Computed values

Experimentally, LaAl3 (P63/mmc) has a = 6.662, c = 4.609 Å (powder, X-ray diffraction). We ran RPBE on Ni3Sn-type LaAl<sub>3</sub> in P6<sub>3</sub>/mmc and found that its lattice constant a is 6.746 angstrom and its lattice parameter c is 4.650 angstrom.
Measurements on Ni2MnIn (Fm-3m) find a saturation moment per atom of 1.143 μB (low-temperature magnetization). We ran r2SCAN on Ni2MnIn in Fm-3m and found that its magnetic moment per atom is 1.2 μ_B/atom.
Experiment gives CdP2 (P43212) a = 5.29, c = 19.74 Å (tetragonal, ZnP2 type). We ran BLYP on beta-CdP<sub>2</sub> and found that its lattice constant a is 5.481 angstrom and its lattice parameter c is 20.316 angstrom.
Measurements on Fe3Pt (Pm-3m) find a volume of 14.49 Å³/atom (diffraction). When L12 Fe<sub>3</sub>Pt is calculated with vdW-DF2, the mean atomic volume is 14 Å³ per atom.
In the lab, BN (F-43m) shows a highest zone-centre phonon of 1056 cm⁻¹ (zinc blende (cubic), Raman scattering). We ran optB86b-vdW on BN in F-43m (remark: without LO-TO splitting) and found that its maximum zone-center phonon frequency (no LO-TO splitting) is 1031 cm^-1.
When EuSe<sub>2</sub> in I4/mcm is calculated with r2SCAN, the spin contribution to the Eu magnetic moment is 6.81 Bohr magnetons.
In experiments on LaScO3 (Pnma), the band gap is 6.0 eV (onset of optical conductivity). We ran HSE06 with spin-orbit coupling on orthorhombic perovskite LaScO<sub>3</sub> (at the r2SCAN geometry) and found that its calculated smallest direct band-gap energy E<sub>g</sub>,dir is 5.82 eV.
In experiments on LiB3O5 (Pna21), the formation enthalpy is -1113.7 kcal/mol for Li2B6O10 (polycrystal, 298 K, solution calorimetry). We ran rev-vdW-DF2 on LBO (LiB<sub>3</sub>O<sub>5</sub>) and found that its formation energy is -2.5 eV per atom.
When NaV2O5 (Pmmn) is measured, the volume is 12.12 Å³/atom (diffraction). When α′-NaV<sub>2</sub>O<sub>5</sub> is calculated with PBE+D3, the mean atomic volume is 12 Å³ per atom.
When HgCl2 (Pnma) is measured, the formation enthalpy is -53.4 kcal/mol (291 K). When HgCl<sub>2</sub> in Pnma is calculated with MACE-MPA-0 (a learned potential that was trained on PBE), at its own relaxed structure and not DFT's, the formation energy is -0.6 eV per atom.
We ran AM05 on V<sub>2</sub>GeC MAX phase and found that its magnetic moment per atom is 0.0 μ_B/atom.
When GaMo<sub>4</sub>S<sub>8</sub> in F-43m is calculated with PBEsol, the formation energy is -0.9 eV per atom.
Experiment gives PtGe (Pnma) a volume of 16.14 Å³/atom (diffraction). We ran BEEF-vdW on orthorhombic PtGe and found that its mean atomic volume is 17 Å³ per atom.
When BiCuOSe in P4/nmm is calculated with PBE, the formation energy is -0.6 eV per atom.
Experiment gives CrBr3 (R-3) an optical gap of 1.68 eV (4.2 K, optical absorption). We ran PBE0 on rhombohedral CrBr<sub>3</sub> and found that its calculated smallest direct band-gap energy E<sub>g</sub>,dir is 3.98 eV.
Experimentally, Cs3Sb2Br9 (P-3m1) has an optical gap of 2.52 eV (powder, absorption edge). We ran DD-RSH-CAM with spin-orbit coupling on Cs<sub>3</sub>Sb<sub>2</sub>Br<sub>9</sub> in P-3m1 (at the r2SCAN+rVV10 geometry) and found that its calculated electronic band gap is 3.0 eV.
Experimentally, SnS2 (P-3m1) has a bulk modulus of 29 GPa (berndtite, single crystal, isothermal, linear P-V fit to 5 GPa, static compression). We ran rev-vdW-DF2 on 2H-SnS2 in P-3m1 and found that its incompressibility is 34 GPa.
As measured, CaBi2 (Cmcm) has a Debye temperature of 157 K (orthorhombic ZrSi2 type, single crystal, calorimetric, low-temperature specific heat in 500 Oe). When CaBi2 in Cmcm is calculated with revPBE, the sound velocity, longitudinal is 2.69 km/s, the shear sound velocity is 1.43 km/s and the Debye temperature is 148 K.
When Bi<sub>2</sub>WO<sub>6</sub> in Pca2<sub>1</sub> (at the r2SCAN geometry) is calculated with DD-RSH-CAM with spin-orbit coupling, the calculated smallest direct band-gap energy E<sub>g</sub>,dir is 3.91 eV.
We ran HSE06 on Ba<sub>6</sub>Al<sub>4</sub>(B<sub>6</sub>O<sub>13</sub>)(B<sub>6</sub>O<sub>14</sub>)(BO<sub>3</sub>)<sub>2</sub> in P-1 and found that its formation energy is -2.9 eV per atom.
In the lab, Sc (P63/mmc) shows a volume of 24.97 Å³/atom (diffraction). We ran RPBE on hcp Sc in P63/mmc and found that its mean atomic volume is 26 Å³ per atom.
As measured, TaAl3 (I4/mmm) has a = 3.84 Å (tI8). When D022 TaAl3 in I4/mmm is calculated with vdW-DF-cx, the lattice constant a is 3.840 angstrom and the lattice parameter c is 8.521 angstrom.
As measured, Mo3Si (Pm-3n) has a = 4.9 Å (A15). We ran revTPSS on Cr3Si-type Mo<sub>3</sub>Si and found that its lattice constant a is 4.869 angstrom.
As measured, HgIn2Se4 (I-4) has a band gap of 1.45 eV. When defect chalcopyrite HgIn<sub>2</sub>Se<sub>4</sub> is calculated with r2SCAN+rVV10, corrected for spin-orbit coupling, the calculated smallest direct band-gap energy E<sub>g</sub>,dir is 0.88 eV.
We ran rVV10 on Tl<sub>4</sub>Nb<sub>2</sub>S<sub>11</sub> in P-1 and found that its formation energy is -0.6 eV per atom.
Measurements on HoPO4 (I41/amd) find a = 6.882, c = 6.025 Å (tetragonal). When zircon-type HoPO<sub>4</sub> is calculated with r2SCAN, the lattice constant a is 6.862 angstrom and the lattice parameter c is 5.993 angstrom.
In experiments on MnF2 (P42/mnm), the highest zone-centre phonon is 480.5 cm⁻¹ (rutile, antiferromagnetic, 5 K, Raman scattering). We ran PBEsol, harmonic, on the crystal relaxed again in that on rutile MnF2 in P42/mnm (remark: without LO-TO splitting) and found that its maximum zone-center phonon frequency (no LO-TO splitting) is 452 cm^-1.
We ran r2SCANh on Be<sub>2</sub>(BO<sub>3</sub>)(OH) in Pbca and found that its static relative permittivity is 5.
Experiment gives P4O10 (R3c) a = 10.31, c = 13.3 Å (M-P2O5 (molecular lattice, P4O10 molecules), single crystal, X-ray diffraction). We ran PBE+D3 on hexagonal P4O10 in R3c and found that its lattice constant a is 10.172 angstrom and its lattice parameter c is 13.624 angstrom.
Experimentally, BiSCl (Pnma) has a band gap of 1.89 eV (experimental value quoted from Springer Materials). When demicheleite-(Cl) (BiSCl) is calculated with HSE06, corrected for spin-orbit coupling (remark: it relaxed far from the starting structure), the calculated electronic band gap is 1.9 eV.
Measurements on NaBH4 (P42/nmc) find a = 4.332, c = 5.869 Å (10 K, neutron powder diffraction). We ran r2SCAN0 on β-NaBH<sub>4</sub> in P4<sub>2</sub>/nmc and found that its lattice constant a is 4.287 angstrom and its lattice parameter c is 5.782 angstrom.
We ran revPBE on Na<sub>2</sub>MnGe<sub>2</sub>Se<sub>6</sub> in I4/mcm and found that its formation energy is -0.6 eV per atom.